Crystal & Symmetry & System & Functional & Calculated band gap [eV] & expt. \\
\hline
AuGaSTe & I212121 & - & HSE & 0.54 & - \\
KTaO3 & R-3 & - & BEEF-vdW & 4.54 & KTaO3 (Pm-3m): band gap = 3.6 eV (powder, diffuse reflectance absorption spectroscopy) \\
CaB2C2 & I4/mcm & - & HSE & 1.01 & - \\
Ni3In2Bi & P-6m2 & - & HSE & 0.00 & - \\
ordered Cd0.4Hg0.2Mg0.4S & R3m & - & HISS & 2.37 & - \\
rock-salt ScN & Fm-3m & biaxial ε∥ = -1.5%, (110) plane & HSE & 0.77 & unstrained ScN (Fm-3m): band gap = 0.9 eV \\
SrKTlO2 & C2/m & - & GW (G0W0 from PBEsol) & 2.97 & - \\
Sc2SbBi & P63/mmc & at a pressure of 4 GPa & r²SCAN+SOC & 0.00 & - \\